Q: What does GGA-PBEsol give for AlTaO4 in I41md?
A: The enthalpy of formation is -2.99 eV per atom.

Task: estimate the GGA-PBEsol result for CuZnAs in F-43m (+2% biaxial strain in the (001) plane).
Answer: V/N 16.5 Å3/atom

Q: What does GGA-PBE give for Pt₃Pb₂TeS in #160 (-1.5% biaxial strain in the (0001) plane)?
A: The V/N is 23.5 Å3/atom.

Task: estimate the PBE+D3(BJ) result for InAlAsBi in R3m.
Answer: enthalpy of formation -0.06 eV per atom

Q: What does r²SCAN give for Sc₂Ti₂O₇ in #12 (-0.75% biaxial strain in the (010) plane)?
A: The unit cell dimension a is 6.326 Å, the length of lattice vector b is 9.007 Å, the length of lattice vector c is 5.143 Å, the mass density is 3.429 g/cm3, the average distance from each atom to its closest neighbor is 1.874 Å and the minimum first-shell coordination distance d_min of Sc is 2.052 Å.

Q: What does GGA-PBE give for NiFe in Pm-3m?
A: The V/N is 11.6 Å3/atom.
Experiment gives NiFe (P4/mmm) a volume of 11.49 Å³/atom (diffraction).

Task: estimate the GGA-PBEsol result for vanadyl phosphate (VPO₅) in #12 (+4.5% shear strain between [010] and [100]) (remark: doubtful).
Answer: effective mass of electrons 3.59 m₀

Task: estimate the PET-MAD-S 1.6 (machine-learned potential) result for TiWAl₆ in #12.
Answer: V/N 15.1 Å3/atom

Q: What does GGA-PBE give for W₂MoO₉ in #65 (+1% biaxial strain in the (010) plane)?
A: The first-shell W bond distance (max.) is 1.936 Å and the strain component in the direction normal to (010) is -0.316 %.

Task: estimate the GGA-PBE result for Na₄Cd₂CS₂ in #123.
Answer: calculated band gap 0.00 eV

Task: estimate the MACE-MPA-0 (machine-learned potential) result for Ir₃Pb in #221.
Answer: V/N 16.6 Å3/atom

Task: estimate the GGA-PBEsol result for LaCrTeO₆ in #162.
Answer: V/N 13.6 Å3/atom

Q: What does GGA-PBE give for CoPtAl₂ in #225?
A: The V/N is 13.3 Å3/atom.

Q: What does PET-OMat-S (machine-learned potential) give for CdMnSSe in #8 (remark: doubtful)?
A: The V/N is 26.0 Å3/atom.

Task: estimate the GGA-PBEsol result for IGZO (InGaZnO₄) in #160 (-1% uniaxial strain along [11-20]) (remark: doubtful).
Answer: directionally averaged hole effective mass (harmonic mean) 1.009 m₀

Q: What does GGA-PBE give for cesium iodide (CsI) in #225?
A: The V/N is 60.5 Å3/atom.
Measurements on CsI (Pm-3m) find a volume of 47.62 Å³/atom (diffraction).

Q: What does DFT-LDA give for CuInCl₄ in #10?
A: The lowest zone-center optical phonon frequency (negative if imaginary) is -35.43 cm-1.

Q: What does GGA-PBEsol give for Mg₂ZnO₃ in #164 (-1% biaxial strain in the (0001) plane)?
A: The effective mass of electrons is 0.33 m₀.

Q: What does r²SCAN give for PbSrTi₂O₆ in #123 (at 5 GPa)?
A: The unit cell dimension a is 5.507 Å, the length of lattice vector c is 3.896 Å, the mass density is 6.839 g/cm3, the average distance from each atom to its closest neighbor is 2.107 Å, the minimum first-shell coordination distance d_min of Sr is 2.739 Å and the first-shell Sr bond distance (max.) is 2.753 Å.

Task: estimate the PBE+D3(BJ) result for ordered InP₀.₂₅As₀.₇₅ in #160.
Answer: V/N 28.3 Å3/atom

Q: What does PET-OMat-S (machine-learned potential) give for RePt₉ in #187 (remark: without LO-TO splitting)?
A: The top zone-centre optical mode is 198 cm-1.

Task: estimate the MACE-MPA-0 (machine-learned potential) result for Au₄CuAl₅ in #187 (remark: doubtful: it relaxed to a cell whose proportions differ from the given one's by over 8%).
Answer: c44 34.10 GPa

Q: What does WC give for FeCoPtNi in #47?
A: The DOS within ~0.2 eV of EF is 0.717 states/eV per atom, the mean Fermi velocity ⟨vF⟩ is 3.687 10⁵ m/s, the spin polarization ratio near the Fermi energy is -37.56 % and the largest local spin magnetic moment μ_spin is 2.880 μB.

Q: What does DFT-LDA give for MoSSe in P-6m2 (+1.5% biaxial strain in the (0001) plane)?
A: The V/N is 18.6 Å3/atom.